DFT results

Crystal & Space group & System & Functional & Workfunction [eV] & experimental value \\
\hline
CaF2-type iron disilicide (111) surface & - & - & r²SCAN & 5.08 & FeSi2 (Cmce): work function 4.7 eV (film, ultraviolet photoelectron spectroscopy) \\
Lu3Ge4 (114) surface & Cmcm, no. 63 & - & r²SCAN & 3.83 & - \\
1T-SiTe2 & P-3m1 & (10-11) surface & r2SCAN+rVV10 & 5.30 & - \\
ScAsS (101) surface & P4/nmm, no. 129 & - & r2SCAN+rVV10 & 5.20 & - \\
Y2Ir2Ge & Immm & (101) surface & r²SCAN & 3.17 & - \\
MoSi (001) surface & P4/nmm, no. 129 & - & GGA-PBEsol & 4.28 & - \\
Nb3Mo2Ru & Cmmm & (010) surface & r²SCAN & 4.34 & - \\
La3Pd4 & R-3 & (41-50) surface & r2SCAN+rVV10 & 3.04 & - \\
Nd5GaBi3 & P63/mcm & (10-10) surface & r2SCAN+rVV10 & 3.84 & - \\
LaPd2Ge & Pnma & (101) surface & r²SCAN & 2.90 & - \\
Al7Ni4La3 (112) surface & C2/m, no. 12 & without spin polarization & r2SCAN+rVV10 & 3.61 & - \\
InRh3Mg2 (131) surface & Cmmm, no. 65 & - & r²SCAN & 4.40 & - \\
FeZrP (112) surface & Pnma, no. 62 & - & r2SCAN+rVV10 & 3.99 & - \\
NiTbGe2 (131) surface & Cmcm, no. 63 & without spin polarization & r²SCAN & 4.12 & - \\
ZnRh2Sr2 (121) surface & Immm, no. 71 & - & r²SCAN & 2.90 & - \\
Th3Ge2 (301) surface & P4/mbm, no. 127 & - & r²SCAN & 3.21 & - \\
ZrNb5C6 & C2/m & (10-1) surface & r²SCAN & 3.49 & - \\
Co3Pd & P63/mmc & (0001) surface & r²SCAN & 4.82 & - \\
Cu3Au-type ZnPt3 (221) surface & - & - & r²SCAN & 5.05 & - \\
InCa2N (10-10) surface & P63/mmc, no. 194 & - & r²SCAN & 2.35 & - \\
Tc2ScPa (211) surface & Fm-3m, no. 225 & - & r2SCAN+rVV10 & 3.38 & - \\
Hf2Mo2C3 & C2/m & (31-1) surface & r²SCAN & 3.77 & - \\
Hf3As (101) surface & C2/c, no. 15 & - & r²SCAN & 3.47 & - \\
Pd6Ca2Sb (211) surface & Fm-3m, no. 225 & - & r²SCAN & 4.04 & - \\
PtErSi (210) surface & Pnma, no. 62 & - & r²SCAN & 3.90 & - \\
Al2Mg5 (130) surface & Ibam, no. 72 & - & r²SCAN & 3.75 & - \\
CoTcTi2 (111) surface & Fm-3m, no. 225 & - & r²SCAN & 3.75 & - \\
W2B & I4/mcm & (312) surface & GGA-PBEsol & 4.65 & - \\
Zr3GeSi & Cmmm & (131) surface & r²SCAN & 3.73 & - \\
In2La5 (010) surface & C2/c, no. 15 & - & r²SCAN & 2.98 & - \\
Ba2Ca4Co6I3 & P-6m2 & (0001) surface & r²SCAN & 4.11 & - \\
OsReTi2 (110) surface & Fm-3m, no. 225 & - & r2SCAN+rVV10 & 4.73 & - \\